When LaPd₅ (P6/mmm) is calculated with RPBE, the density of states N(E) averaged over approximately EF ± 0.2 eV is 0.877 states/eV per atom.

When WTiIr₂Co₄ (Amm2) is calculated with DFT-LDA, the density of states N(E) averaged over approximately EF ± 0.2 eV is 0.791 states/eV per atom.

We ran PW91 on Ti₃VC₂N₂ (R3̄m) and found that its density of states N(E) averaged over approximately EF ± 0.2 eV is 0.418 states/eV per atom.

When Cd₃GaN (Pm3̄m) is calculated with RPBE, the density of states N(E) averaged over approximately EF ± 0.2 eV is 0.617 states/eV per atom.

When B2 ScPt is calculated with DFT-LDA, the density of states N(E) averaged over approximately EF ± 0.2 eV is 0.597 states/eV per atom, the average band velocity magnitude at EF is 7.557 10⁵ m/s, the Drude plasma energy ħω_p averaged over directions is 7.292 eV and the ρ × λ (directional average) is 7.102 10⁻¹⁶ Ω m².

When Ga4Te (P-421c) is calculated with r2SCAN meta-GGA, the density of states N(E) averaged over approximately EF ± 0.2 eV is 0.417 states/eV per atom.

When WMoRu₆ (P6̄m2) is calculated with GGA-PBE, the density of states N(E) averaged over approximately EF ± 0.2 eV is 1.052 states/eV per atom.

When TiNbSi₂ (Immm) (-1.2% uniaxial strain along [010]) is calculated with r2SCAN meta-GGA, the density of states N(E) averaged over approximately EF ± 0.2 eV is 0.458 states/eV per atom and the average band velocity magnitude at EF is 5.610 10⁵ m/s.

We ran GGA-PBEsol on TiCoNi₂Al₂ (Amm2) and found that its density of states N(E) averaged over approximately EF ± 0.2 eV is 0.625 states/eV per atom.

We ran LAK on Au₂I₃ (R3̄c) and found that its density of states N(E) averaged over approximately EF ± 0.2 eV is 0.786 states/eV per atom.

We ran DFT-LDA on TaS (P6̄m2) and found that its density of states N(E) averaged over approximately EF ± 0.2 eV is 0.573 states/eV per atom and its average band velocity magnitude at EF is 6.660 10⁵ m/s.

We ran GGA-PBE on Ba2ZrFeO6 (Fm-3m) (at 12 GPa) (remark: doubtful) and found that its density of states N(E) averaged over approximately EF ± 0.2 eV is 0.364 states/eV per atom, its spin polarization near the Fermi level is -100 % and its highest spin magnetic moment among all atomic sites is 1.643 μ_B.

When ZnGeN₂ (P6̄m2) (on the lattice of ZnSiN2) is calculated with PBE+D3(BJ), the density of states N(E) averaged over approximately EF ± 0.2 eV is 0.271 states/eV per atom and the average band velocity magnitude at EF is 4.320 10⁵ m/s.

When Hf₂ZrTiSi₄ (Pm) (+1.6% biaxial strain in the (010) plane, other dimensions held) is calculated with TPSS, the density of states N(E) averaged over approximately EF ± 0.2 eV is 0.279 states/eV per atom.

When WMoN₂ (P3̄m1) is calculated with optB88-vdW, the density of states N(E) averaged over approximately EF ± 0.2 eV is 0.465 states/eV per atom and the average band velocity magnitude at EF is 7.002 10⁵ m/s.

When CoNi3Al4 (P4/mmm) is calculated with rSCAN, the density of states N(E) averaged over approximately EF ± 0.2 eV is 0.432 states/eV per atom.

We ran SCAN on TiIrO₄ (I4̄m2) (+2% uniaxial strain along [110]) and found that its density of states N(E) averaged over approximately EF ± 0.2 eV is 0.587 states/eV per atom.

We ran r2SCAN+rVV10 on Pt3GeSi (Cmcm) and found that its density of states N(E) averaged over approximately EF ± 0.2 eV is 0.327 states/eV per atom.

When Ti₃PtSi₄ (Pm) (-3% uniaxial strain along [001]) is calculated with RPBE, the density of states N(E) averaged over approximately EF ± 0.2 eV is 0.635 states/eV per atom.

We ran GGA-PBEsol on TiNbN₂ (C2/m) (+1.5% uniaxial strain along [010], other dimensions held) and found that its density of states N(E) averaged over approximately EF ± 0.2 eV is 0.409 states/eV per atom, its E_strained − E_unstrained is 3.493 meV atom⁻¹ and its uniaxial stress σ (positive in tension) is 7.712 GPa.

We ran GGA-PBEsol on CoPd (R-3m) (at 3 GPa) and found that its density of states N(E) averaged over approximately EF ± 0.2 eV is 1.064 states/eV per atom, its average band velocity magnitude at EF is 3.619 10⁵ m/s, its spin polarization near the Fermi level is -72.95 % and its highest spin magnetic moment among all atomic sites is 1.899 μ_B. In the lab, CoPd (alloy, Fm-3m) at ambient pressure shows an ordered moment of 2 μB (for Co, neutron diffuse scattering).

We ran GGA-PBEsol on CrNbO₄ (I4̄m2) (+3% biaxial strain in the (001) plane) and found that its density of states N(E) averaged over approximately EF ± 0.2 eV is 0.106 states/eV per atom, its spin polarization near the Fermi level is 68.42 %, its highest spin magnetic moment among all atomic sites is 2.343 μ_B, its E_strained − E_unstrained is 23.47 meV atom⁻¹ and its average in-plane normal stress (+ tensile, − compressive) is 10.63 GPa.

When BaPd₂PGe (P4mm) is calculated with GGA-PBE, the density of states N(E) averaged over approximately EF ± 0.2 eV is 0.417 states/eV per atom.

When BaSrGe₆ (Fm3̄m) is calculated with r2SCAN meta-GGA (remark: doubtful), the density of states N(E) averaged over approximately EF ± 0.2 eV is 0.337 states/eV per atom.

When InAlAsSb (Pmm2) (on the lattice of InAlPSb) is calculated with r2SCAN meta-GGA, the density of states N(E) averaged over approximately EF ± 0.2 eV is 0.347 states/eV per atom.

We ran LDA (VWN) on Ti₂MnFe (P4/mmm) (+0.75% biaxial strain in the (001) plane) and found that its density of states N(E) averaged over approximately EF ± 0.2 eV is 0.813 states/eV per atom, its average band velocity magnitude at EF is 3.200 10⁵ m/s, its spin polarization near the Fermi level is -17.42 % and its highest spin magnetic moment among all atomic sites is 0.398 μ_B.

When Ag2CuSn (P21/m) (+2.4% biaxial strain in the (001) plane) is calculated with GGA-PBEsol (remark: doubtful: the k-mesh, or the interpolation on it, may be too coarse), the density of states N(E) averaged over approximately EF ± 0.2 eV is 0.275 states/eV per atom.

When Ge₂SbGaTe₅ (P3m1) is calculated with vdW-DF-C09, the density of states N(E) averaged over approximately EF ± 0.2 eV is 0.263 states/eV per atom.

We ran r2SCAN meta-GGA on AuTe2I (Pmma) (+2.4% biaxial strain in the (001) plane) (remark: doubtful) and found that its density of states N(E) averaged over approximately EF ± 0.2 eV is 0.117 states/eV per atom.

When NbTi₃C₄ (R3̄m) (+2% biaxial strain in the (0001) plane) is calculated with GGA-PBE, the density of states N(E) averaged over approximately EF ± 0.2 eV is 0.243 states/eV per atom.

We ran RPBE on La₂RuAlO₆ (P4/mmm) (at 3 GPa) and found that its density of states N(E) averaged over approximately EF ± 0.2 eV is 0.352 states/eV per atom.

We ran GGA-PBEsol on FeNiB (Ima2) (+2.4% uniaxial strain along [010]) and found that its density of states N(E) averaged over approximately EF ± 0.2 eV is 0.806 states/eV per atom, its spin polarization near the Fermi level is -34.69 %, its highest spin magnetic moment among all atomic sites is 1.873 μ_B, its E_strained − E_unstrained is 4.619 meV atom⁻¹ and its uniaxial stress σ (positive in tension) is 6.880 GPa.